Simulation summary

Q: What does r2SCAN+rVV10 give for Ba2AuN (space group R-3m)?
A: The volume is 27.5 Å³ per atom.

Task: estimate the r2SCAN result for W₂MoIr₆Zn (space group Pm) (ISPIN = 1).
Answer: formation energy -0.22 eV per atom

Q: What does r2SCAN+U give for Ca₂CoFeO₆ (space group P2₁/c)?
A: The volume is 10.6 Å³ per atom.

Task: estimate the r2SCAN+U result for BiCr₂AsO₆ (space group R3).
Answer: volume 14.1 Å³ per atom

Task: estimate the r2SCAN+D4 result for As2Te12Cl4 (space group C2).
Answer: density 4.85 g/cm³ and energy above competing phases 35 meV/atom

Q: What does HSE06+D3 give for massicot (lead(II) oxide)?
A: The theoretical least direct gap is 3.20 eV, the density is 10.03 g/cm³ and the energy above competing phases is 10 meV/atom.
As measured, it has a density of 9.641 g/cm³ (massicot, 300 K, X-ray cell volume). As measured, PbO (P4/nmm) has a smallest direct gap of 2.84 eV (300 K, optical absorption).

Q: What does PBEsol, at 300 K with vibrations give for CsPbBr₂Cl (space group Pnma)?
A: The volume at 300 K with vibrations by PBEsol is 38.44 Å³ per atom.

Q: What does r2SCAN+U give for LiCrSiO₄ (space group Cmcm)?
A: The net magnetic moment is 0.00 μB per atom.

Task: estimate the r2SCAN+rVV10 result for SrAgAs (space group P6₃/mmc).
Answer: shear modulus 37 GPa and Young's modulus 92 GPa

Q: What does r2SCAN+D4 give for C₂SbH₇ (space group Pmn2₁)?
A: The density is 2.02 g/cm³ and the energy above competing phases is 185 meV/atom.

Q: What does r2SCAN give for FeCoB₂ (space group P2₁/m)?
A: The largest atomic moment is 1.77 μB and the size of the spin polarisation at Fermi level is 0.0 %.

Q: What does r2SCAN+rVV10 give for Cs2HgNiBr6 (space group Fm-3m)?
A: The net magnetic moment is 0.00 μB per atom.